Compound, Symmetry, Case, Functional, Atomic volume [Å³/atom], experimental value
ThGeO4, "I4_1/a, no. 88", -, HSE06 hybrid DFT, 13, ThGeO4 (I41/amd): volume = 14.24 Å³/atom (diffraction)
TcAlSi, "I4mm, no. 107", -, r2SCAN meta-GGA, 13, -
LiAlSe2, "I-42d, no. 122", -, r2SCAN+rVV10, 23, -
Li2Ba4Cd3As6, Cmcm, -, r2SCAN meta-GGA, 27, -
LaMgSi, "I4/mmm, no. 139", -, r2SCAN+rVV10, 25, -
Pd5Al3, "Pbam, no. 55", -, r2SCAN meta-GGA, 14, -
Al4(P2S6)3, "C2, no. 5", -, r2SCAN+rVV10, 20, -
AgCdAlS3, "Cm, no. 8", -, r2SCAN+rVV10, 22, -
AcGaO3, "Pm-3m, no. 221", -, HSE06 hybrid DFT, 12, -
Sr2AlWO6, Fm-3m, -, r2SCAN meta-GGA, 12, -
Pt2B, "Pnnm, no. 58", -, r2SCAN meta-GGA, 13, -
TlSr8Cu15O16, "C2, no. 5", non-spin-polarized, HSE06 hybrid DFT, 15, -
Sc2AuZn16, "R3m, no. 160", -, r2SCAN meta-GGA, 15, -
Mg3CdZn12S16, I-43m, -, r2SCAN meta-GGA, 20, -
Ba3FeNb2O9, "P-3m1, no. 164", -, r2SCAN meta-GGA, 14, -
Hg12Cd11TiO24, "C2/m, no. 12", -, r2SCAN meta-GGA, 16, -